crystal & space group & functional & result & lab value \\
\hline
F6 La1 Pb1 Tl1 & P$\bar{6}$ & r2SCAN & volume 16.2 Å³/atom & - \\
Y2Ni2Ga & Immm & r2SCAN & density 6.60 g/cm³; energy above competing phases -10 meV/atom; cohesive energy 4.63 eV/atom; states at Fermi level 0.57 per eV per atom & - \\
Al3 Ir2 Th1 & P6/mmm & r2SCAN & net moment 0.00 μB/atom & - \\
Br|Ge1Si1|H with 24×10¹² electrons per cm² & - & LDA (rigid bands) & Stark shift of the gap 37 meV; gate voltage 1.24 V; capacitance-equivalent thickness 1.39 nm & - \\
PbSb2F14 & P-1 & HSE06 & calculated least direct gap 4.47 eV & - \\
Cd1 O6 Sb2 & P$\bar{3}$1m & HSE06 & calculated band gap 3.53 eV & band gap 3.48 eV (powder, diffuse reflectance) \\
Ba1 Cu1 Si1 & P6$_3$/mmc & PBE & energy of formation -0.28 eV/atom & - \\
H3 Sn1 Ti2 & I4/mmm & r2SCAN & density 5.58 g/cm³; cohesive energy 3.72 eV/atom; states at Fermi level 0.401 per eV per atom & - \\
wurtzite ZnO & P63mc & PBE0 & calculated least direct gap 3.19 eV; density 5.67 g/cm³ & band gap 3.35 eV (hexagonal), density 5.61 g/cm³ (zincite) \\
Ca3 In2 O6 & C2/m & r2SCAN & volume 13.8 Å³/atom & - \\
zavaritskite (bismuth oxide fluoride) & - & r²SCAN+D4 & energy of formation -1.99 eV/atom & - \\
Ba2 Ca9 Sb6 & P$\bar{3}$1m & PBE & net moment 0.00 μB/atom & - \\